First-principles data

ScOBr (#12) by r2SCAN+D4 -> computed band gap 3.68 eV
KCdAs (#194) by r2SCAN+rVV10 -> bulk modulus 31 GPa
fcc NbH2 by r2SCAN meta-GGA -> shear modulus 82 GPa, Young's modulus 216 GPa
NaInO2 (#166) by HSE06 hybrid DFT -> computed least direct gap 3.67 eV; vs experiment: band gap = 3.85 eV (powder, diffuse reflectance)
K2Zn(CO3)2 (R-3m) by r2SCAN meta-GGA -> magnetic moment 0.00 μB per atom
KGaSi (#194) by r2SCAN+rVV10 -> shear modulus 29 GPa, Young's modulus 70 GPa
MoH2 (Fm-3m) by r2SCAN meta-GGA -> magnetic moment 0.00 μB per atom
LaCuZnP2 (#156) by r2SCAN meta-GGA -> static dielectric constant 25.8